Simulation summary

At the r2SCAN level, Hf₃ZrN (space group No. 31) shows a D_calc of 11.37 g/cm^3, an E_hull (compound itself excluded from the hull) of 9 meV atom⁻¹, an atomisation energy per atom of 6.75 eV/atom and a N(E_F) of 0.50 per eV per atom.
According to r2SCAN, Y₅Pt₂ (space group No. 15) has a volume per atom of 27.3 Å³ per atom.
According to r2SCAN, Mg2CdZn2S5 (space group Cm) has a shear modulus of 24 GPa and a Young's modulus (Y) of 64 GPa.
According to r2SCAN, CuMgF5 (space group C2/c) has a shear modulus of 34 GPa and a Young's modulus (Y) of 91 GPa.
According to r2SCAN, Hf₅ZrN₆ (space group No. 164) has a shear modulus of 153 GPa and a Young's modulus (Y) of 386 GPa.
At the r2SCAN+rVV10 level, the ordered Sc₄.₅In₁.₅N(101̄2) surface (space group No. 164) shows an E_surf of 1.68 J m⁻².
According to r2SCAN+rVV10, Na₂ZnSiSe₄ (space group No. 82) has an elongation ratio of the Wulff shape of 1.09, a Wulff shape flatness of 1, a formation energy E_f of 5 nm NPs of -0.849 eV/atom and an A({001})/A_total from the Wulff construction of 2.6 %.
According to r2SCAN+rVV10, Al₃Se₂S₂ (space group No. 12) has an E_form of -0.92 eV/atom.
According to r2SCAN, epsilon1-copper germanide (space group No. 59) has a shear modulus of 52 GPa and a Young's modulus (Y) of 139 GPa.
At the BEEF-vdW level, GdPt (space group Pnma) (remark: the magnetic order is undecided) shows a largest atom-resolved magnetic moment of 6.96 μ_B, a magnetic polarization J of 1.76 T, an unsigned degree of spin polarisation at E_F of 12 % and an energy advantage of parallel spin alignment over the best alternative arrangement of 0.0 meV per magnetic atom. Measurements on GdPt (Pnma) find a net moment of 3.35 μB/atom (at 4.2 K, from the spontaneous magnetisation).
At the r2SCAN level, ZrTiIr (space group Pnma) shows a computed VBM–CBM gap of 0.00 eV.
At the r2SCAN+rVV10 level, Ca₃MgSe₄ (space group No. 123) shows a bulk elastic modulus of 56 GPa.
At the a search for hops corrected in HSE06 (with a learned potential, which alone relaxed some or all structures) level, BaNiF6 (space group R-3m) (remark: here with no correction for the supercell's size) shows a HSE06 hybrid-functional 3D percolation barrier for fluorine vacancy hopping of 0.658 eV.
According to r2SCAN, Fe₂Ni₃ (space group No. 12) has a magnetic moment per atom of 1.59 Bohr magnetons per atom. Experimentally, Fe0.4Ni0.6 (alloy, Fm-3m) has a saturation moment per atom of 1.45 μB.
According to PBE0, KErBr4 (space group P2/c) (remark: 4f levels left out) has a DFT-PBE0 energy gap E_g of 6.12 eV.
At the r2SCAN level, the CsMo₃S₃(314̄0) surface (space group No. 176) shows an E_vac − E_F of 3.09 eV.
According to r2SCAN, Li₃RhH₄ (space group No. 63) has a magnetic moment per atom of 0.00 Bohr magnetons per atom.
At the r2SCAN level, the (001) surface of Pd5SnTe2 (space group I4/mmm) shows an E_surf of 0.10 J m⁻².
According to r2SCAN, Ta₁₁IrSi₂₄ (space group No. 5) has a volume per atom of 14.3 Å³ per atom.
At the r2SCAN level, the TaNi₂Al₅(001) surface (space group No. 139) (ISPIN = 1) shows an E_surf of 2.08 J m⁻².
At the r2SCAN level, gamma-lead tetragermanate shows a shear modulus of 51 GPa and a Young's modulus (Y) of 133 GPa.
At the r2SCAN+rVV10, against HSE06's band edges level, the point defect Znᵢ in ordered In₀.₈₇₅Al₀.₁₂₅Sb (space group No. 216) shows a depth of the donor charge transition level from the CBM of 0.13 eV and an ionisation energy of the defect's deepest level with respect to the closer band edge of 0.13 eV.
At the derived from HSE06, and from the study of doping limits (r2SCAN+rVV10, against HSE06's band edges) level, Ag₂HgSnTeSe₃ (space group No. 8) shows a separation of the n-type and p-type Fermi-level pinning energies of 0.38 eV.
According to r2SCAN, Ti₆InBi (space group No. 200) has a volume per atom of 18.7 Å³ per atom.
At the r2SCAN level, the point defect V_N× in Sc₃ZrN₄ (space group No. 65) (nitrogen chemical potential at its upper limit) shows a formation energy E_f of 4.40 eV.
At the r2SCAN level, Sr₂Ta₅O₉ (space group No. 123) shows a shear modulus of 120 GPa and a Young's modulus (Y) of 304 GPa.
At the r2SCAN level, the ZrMoAl₆(112) surface (space group No. 123) shows an E_surf of 1.55 J m⁻².
According to r2SCAN, cubic perovskite lanthanum aluminate has a bulk elastic modulus of 212 GPa. In the lab, LaAlO3 (R-3c) shows a bulk modulus of 195.8 GPa (average of Carpenter et al.'s measured elastic constants).
According to the study of doping limits (r2SCAN+rVV10, against HSE06's band edges), MgCdTeSe (space group R3m) has an n-type dopability limit below the conduction-band minimum (CBM) of -0.13 eV and a p-type Fermi level limit above E_v of -0.40 eV.
At the r2SCAN level, the MnPd₃Cu₄(001) surface (space group No. 71) shows an E_surf of 1.71 J m⁻².
At the r2SCAN level, C6H9AsO6 (space group R3c) shows a computed VBM–CBM gap of 5.16 eV.
At the HSE06, as a correction to r2SCAN+rVV10 level, the ZnIn₂GeN₄(110) surface (space group No. 31) shows a HSE06-calculated ionization energy (IE) of 5.89 eV and a HSE06 electron affinity of the most stable surface of 4.15 eV.